Calculated properties

lanthanum fluoride selenide in P63/mmc, no. 194 was studied in a symmetry test for piezoelectricity, where its magnitude of the longitudinal piezoelectric coefficient d33 along c equals 0.0 pC/N, its largest squared coupling factor of the longitudinal thickness mode equals 0.0 %, its piezoelectric charge coefficient d33 along the direction of its maximum equals 0.0 pC/N, its e33,max equals 0.00 C m⁻², its largest transverse piezoelectric stress coefficient e31,f of a film clamped in plane equals 0.00 C m⁻² and its maximum longitudinal piezoelectric voltage coefficient equals 0 mV m/N.
Within DFT-HSE06, copper chromium diselenide in R3m, no. 160 is found to have an enthalpy of formation of -0.65 eV atom⁻¹.
anti-Ruddlesden-Popper Ca4Sb2O in I4/mmm was studied in DFT-HSE06, where its magnetization M equals 0.00 Bohr magnetons per atom.
Within linear response in PBEsol, CaPdH2 in P4/mmm, no. 123 is found to have a λ of 0.36.
CaNbO3(OH) in Pca21, no. 29 was studied in r²SCAN, for one domain at 0 K, where its magnitude of the longitudinal piezoelectric coefficient d33 along c equals 16.9 pC/N.
PdZrSe2S2 in R-3m, no. 166 (NM calculation) was studied in r²SCAN+rVV10, where its bulk modulus B0 equals 37 GPa.
CaBeSiH in P4/nmm was studied in DFT-r2SCAN, where its theoretical Eg equals 0.00 eV.
Ti3Re3Si2P in P-62m was studied in DFT-PBE, where its V/N equals 14.3 Å^3/atom.
NbWO5Cl in Pm, no. 6 was studied in r²SCAN+rVV10, where its V/N equals 15.7 Å^3/atom.
Within DFT-r2SCAN, SrLaBr5 in P63/m, no. 176 is found to have an optical dielectric constant calculated with r2SCAN of 3.80.
Measurements on PbF2 (Fm-3m) find a highest zone-centre phonon of 257 cm⁻¹ (300 K, Raman scattering). Within r²SCAN+rVV10, lead fluoride in P-3m1, no. 164 (remark: without LO-TO splitting) is found to have a highest optical phonon frequency at Γ of 277 cm⁻¹.
langasite-type BTGS was studied in DFT-r2SCAN, where its crystallographic density Dx equals 5.48 g/cm³, its formation energy with respect to competing phases equals -23 meV per atom and its E_coh equals 6.03 eV atom⁻¹.
Within DFT-r2SCAN, LiSn in Pmma, no. 51 is found to have a crystallographic density Dx of 5.07 g/cm³, a formation energy with respect to competing phases of 16 meV per atom, an E_coh of 2.73 eV atom⁻¹ and a DOS at the Fermi level of 0.26 per eV per atom.
Within the Bethe-Salpeter equation (on r²SCAN's bands), sodium peroxide in P4/mbm, no. 127 is found to have an Eb^BSE (lowest singlet exciton) of 2.649 eV and a singlet–triplet energy gap ΔEST of 1044.8 meV.
Within PBEsol against the same mixture, YbMg(CO3)2 in R-3 (compare: mixture) is found to have a PBEsol decomposition energy ΔE_decomp (compound minus competing-phase mixture) of -14 meV per atom.
AgTe2 in Pnnm, no. 58 was studied in DFT-r2SCAN, where its enthalpy of formation equals -0.04 eV atom⁻¹.
In experiments on AgFeSe2 (I-42d), the band gap is 0.23 eV (chalcopyrite). Within DFT-HSE06, chalcopyrite AgFeSe2 is found to have a theoretical Eg of 1.69 eV.
Within r²SCAN+rVV10, ZrNI in Ama2 is found to have a minimum optical vibrational frequency of -27 cm⁻¹ and a maximum zone-center phonon frequency with LO-TO splitting of 665 cm⁻¹.
TlAgCdSe2 in I-4m2, no. 119 was studied in r²SCAN+rVV10, where its magnetization M equals 0.00 Bohr magnetons per atom.
Within r²SCAN, of the electrons alone, at long wavelengths, TlLuW2O8 in P-3m1, no. 164 is found to have a birefringence magnitude of 0.060 and an optical index n of 1.782.
bismuth oxyiodide in C2/m, no. 12 was studied in r²SCAN+D4, where its magnetization M equals 0.00 Bohr magnetons per atom.
Within rev-vdW-DF2, YBiTe in P4/nmm, no. 129 is found to have a magnetization M of 0.00 Bohr magnetons per atom.
YPt2In7 in I4/mmm was studied in r²SCAN, for the best-conducting or the mean polarisation, where its lowest plasmon energy for the most conductive or the average polarisation equals 12.36 eV.
Within DFT-PBEsol, Mg2IrPt in Fm-3m, no. 225 is found to have a V/N of 14.8 Å^3/atom.
K2Pd5Se6 in R-3m, no. 166 was studied in DFT-r2SCAN, where its crystallographic density Dx equals 6.03 g/cm³, its E_coh equals 3.51 eV atom⁻¹ and its DOS at the Fermi level equals 0.195 per eV per atom.
Ba2ScF7 in Immm was studied in DFT-r2SCAN (remark: without LO-TO splitting), where its highest optical phonon frequency at Γ equals 455 cm⁻¹.
Within rev-vdW-DF2, Sb3AsO6 in P1, no. 1 is found to have a magnetization M of 0.00 Bohr magnetons per atom.
When InGaO3 (P63/mmc) is measured, the volume is 11.42 Å³/atom (diffraction). InGaO3 in R3m was studied in DFT-HSE06, where its V/N equals 11.5 Å^3/atom.
Measurements on Na4Al3Si3O12Cl (P-43n) find a density of 2.3 g/cm³ (sodalite, calculated from X-ray cell). sodalite (Na4Al3Si3O12Cl) was studied in DFT-r2SCAN, where its crystallographic density Dx equals 2.31 g/cm³, its formation energy with respect to competing phases equals -20 meV per atom and its E_coh equals 5.72 eV atom⁻¹.
Mg5TlGa2 in I4/mcm, no. 140 was studied in DFT-r2SCAN, where its crystallographic density Dx equals 4.54 g/cm³, its formation energy with respect to competing phases equals 23 meV per atom, its E_coh equals 2.15 eV atom⁻¹ and its DOS at the Fermi level equals 0.37 per eV per atom.
NaZn2BO4 in Pmn21, no. 31 was studied in DFT-r2SCAN, where its magnetization M equals 0.00 Bohr magnetons per atom.
As measured, BiRhSe (P213) has a density of 10.47 g/cm³ (pyrite type, 298 K, ordered, X-ray density). Within r²SCAN+rVV10, BiRhSe in P213, no. 198 is found to have a crystallographic density Dx of 10.32 g/cm³, a formation energy with respect to competing phases of -110 meV per atom and an E_coh of 4.19 eV atom⁻¹.